Computed values

the CaPtAs(112̄0) surface (P6̄m2) (8.4 Å film) was studied in r²SCAN, where its theoretical bandgap energy equals 0.00 eV. Experiment gives bulk CaPtAs (I41md) a band gap of 0 eV (a metal, no gap). Within LDA, a Hf atom occupying a Ga lattice site in cubic spinel ZnGa₂O₄ (1 in 8) (remark: doubtful: it includes the strain energy of another functional's geometry) is found to have an energy of substitution of -1.98 eV. Within HSE06, a neutral Al vacancy (site 5 of 6) in Ga₂Al₆N₇P (P3m1) (48-atom cell) is found to have a DOS within ~0.4 eV of EF of 0.062 states/eV per atom. A Br atom occupying a Te lattice site (site 2 of 3) in Pb₂SeTe (Pm) (1 in 6) was studied in PET-OMat-S (machine-learned potential), where its energy of substitution equals -0.63 eV. Within HSE06, a Se atom occupying a S lattice site in TiS (P6₃/mmc) (4.17% Se) is found to have a DOS within ~0.4 eV of EF of 0.369 states/eV per atom. the Na₂ThP₂(112̄0) surface (P3̄m1) (10.9 Å film) was studied in GGA-PBEsol, where its IP equals 3.74 eV. Within r²SCAN, Ta₅W (P4/mmm) is found to have a volume of 17.6 Å3/atom. RuPt (R3̄m) was studied in GGA-PBEsol, where its a-axis lattice constant equals 2.716 Å and its cell parameter along the c axis equals 13.29 Å. Within r²SCAN, Sn substituting for Al (site 1 of 2) in Ga2Al3N5 (I-4m2) (1 in 15) is found to have an a-axis lattice constant of 3.152 Å, a cell parameter along the c axis of 22.21 Å, a mean dopant–neighbour distance over the 4 closest atoms of 2.099 Å and a relative change in volume per atom of 2.147 %. Within r²SCAN, Ba₃Fe₂O₈ (R3̄m) is found to have a ΔHf of -2.20 eV atom⁻¹. An Ir atom occupying a Co lattice site in Mn₂CoZn (P4mm) (1 in 8) was studied in r²SCAN (remark: doubtful: it includes the strain energy of another functional's geometry), where its energy of substitution equals -0.50 eV. Hf₄Zr₂GaBi₂ (Amm2) was studied in GGA-PBEsol, where its DOS within ~0.4 eV of EF equals 0.419 states/eV per atom, its Voigt–Reuss–Hill shear modulus equals 56.75 GPa, its isotropic Young's modulus in the Voigt–Reuss–Hill (VRH) scheme equals 146.5 GPa, its Hf₆GaBi₂–Zr₆GaBi₂ mixing energy (P6̄2m endmembers as reference) equals -28.04 meV per atom, its Poisson's ratio from the Hill-averaged bulk and shear moduli equals 0.290 and its polycrystalline P-wave velocity equals 4.033 km/s. Sc₂SbTe (P4/mmm) was studied in r²SCAN (remark: doubtful), where its DOS within ~0.4 eV of EF equals 0.499 states/eV per atom. VSb₂Se₄ (P1̄) was studied in r2SCAN+rVV10, where its DOS within ~0.4 eV of EF equals 0.194 states/eV per atom, its degree of spin polarisation around EF equals 71.62 % and its maximum local spin moment equals 2.585 Bohr magnetons. An As atom occupying a S lattice site in Ag₂Al₂STe₃ (C2) (1 in 4) was studied in r2SCAN+D3(BJ), where its energy of substitution equals 2.07 eV. YHBrI (P6₃mc) was studied in HSE06+D3, where its theoretical bandgap energy equals 4.09 eV. The (11-20) surface of TaAlN2 (P3m1) (4.7 Å film) was studied in AM05 (remark: doubtful: it includes the strain energy of another functional's geometry), where its E_surf equals 1.67 J m⁻². Within GGA-PBEsol, the VSnO₄(1 1 0) surface (I4₁md) (4.6 Å film) is found to have a magnetic moment of 0.00 Bohr magnetons per atom. Within GGA-PBEsol, the (10-10) surface of YZrP2 (R-3m) (11.0 Å film) is found to have an E_vac − EF of 3.81 eV. the CaRhPtGa₂(1 0 0) surface (P4/nmm) (6.4 Å film) was studied in v2-sregTM (remark: doubtful), where its DOS within ~0.2 eV of EF equals 0.374 states/eV per atom. Pd₅Au₄Bi (P4/mmm) was studied in MS-B86bl, where its DOS within ~0.2 eV of EF equals 0.482 states/eV per atom. A neutral Mg vacancy in MgZn₂S₃ (I4̄m2) (30-atom cell) was studied in LDA (remark: doubtful: the moment doesn't fit the electron count, so bands are partly filled on this k-mesh), where its theoretical width of the largest electronic gap close to EF equals 2.094 eV and its theoretical occupied-unoccupied gap equals 0.000 eV. GaB4As4Sb (I-4) was studied in PET-OMAD-S (machine-learned potential), where its volume equals 15.9 Å3/atom. Within PET-OMat-S (machine-learned potential), the Co₃PtNi₂(112̄0) surface (P3m1) (7.7 Å film) is found to have an E_surf of 2.22 J m⁻².